First-principles data

As2 Cd3 I2 Mn1 in P3m1, spins ferromagnetic | HSE06 | net moment: 0.62 μB per atom
Sc3InAlN5 in R3m | PBE | calculated band gap: 0.90 eV
Ge3 Sn1 in P-4m2 | PET-OMAD-S (machine-learned potential) | energy of formation: 0.04 eV per atom
GeSiCSn in Pmn21, -2% uniaxial strain along [001] | PBEsol | lattice constant a: 3.751 Å | lattice constant b: 7.448 Å | lattice constant c: 5.166 Å | density: 5.326 g/cm³ | mean distance to the nearest neighbour: 2.074 Å | shortest distance from C to its first shell of neighbours: 1.876 Å
W2HfSi6 in C2/m | PET-OMat-S (machine-learned potential) | shear modulus (Hill average): 127.2 GPa | Young's modulus (Hill average): 306.3 GPa
Co3 Ir3 Mo1 Ti1 in Pm | MACE-MPA-0 (machine-learned potential) | volume: 13.2 Å³ per atom
TiSn2S3Se3, sheet, -1% uniaxial strain along a shortest lattice vector | HSE06 | calculated smallest direct gap: 1.292 eV
NaRb3H4 in Pmmm, +0.5% uniaxial strain along [010] | r²SCAN | calculated band gap: 2.83 eV
WC-type MoP, -1% biaxial strain in the (0001) plane | PBE | calculated band gap: 0.00 eV [experiment: unstrained MoP (P-6m2): band gap = 0 eV (a metal, no gap)]
NiAs-type PtBi | r²SCAN (remark: without LO-TO splitting) | top optical phonon: 165 cm⁻¹
O8 Ti3 Zr1 in P2, +1.6% uniaxial strain along [001] | SCAN | hole mass (harmonic mean over directions): 2.167 m_e
As3 Ga5 P2 in I-4m2, -0.8% biaxial strain in the (001) plane | LDA | strain normal to the (001) plane: 0.727 %
C2 Ti1 W1 in P3m1 | PBE | energy of formation: 0.05 eV per atom
Se4 Si1 Zr1 in Cmmm | PW91 | volume: 24.1 Å³ per atom
Co1 Ge1 Pd3 Si3 in Pm | PBEsol | density of states within about 0.2 eV of the Fermi level: 0.300 states/eV per atom
Br6 Ge1 K2 in P4/mnc | r²SCAN | energy of formation: -1.34 eV per atom
YPt3 in Pm-3m, on the lattice of ScPt3 | PBEsol | mean distance to the nearest neighbour: 2.795 Å | mean distance from the Y site to its 12 nearest neighbours: 2.795 Å
In2Ga2P3Sb in Amm2 | MACE-MPA-0 (machine-learned potential) | volume: 25.8 Å³ per atom
C36 NbCo2 in P63/mmc, +1.6% uniaxial strain along [1-100] | r²SCAN | volume: 12.5 Å³ per atom [experiment: unstrained NbCo2 (Fd-3m): volume = 12.95 Å³/atom (diffraction)]
S1 Se1 Zn2 in P3m1 | Stillinger-Weber (force field) | volume: 21.4 Å³ per atom
NiZn5O6 in P3m1, +2% biaxial strain in the (0001) plane | PBEsol | strain normal to the (0001) plane: -2.426 %
Al3GaSb4 in P-43m, at 1.5 GPa | B3LYP | calculated smallest direct gap: 1.827 eV
MgGeN2 in P3m1 | r²SCAN | elastic constant C33: 290.5 GPa | elastic constant C44: 60.30 GPa | Poisson's ratio (Hill average): 0.269 | longitudinal speed of sound in a polycrystal: 7.568 km/s | transverse speed of sound in a polycrystal: 4.256 km/s | elastic Debye temperature: 616.8 K
MgZnO2 in C2/c | r2SCANh (remark: doubtful: it includes the strain energy of another functional's geometry) | energy relative to the C2/m order: 0.002 meV/atom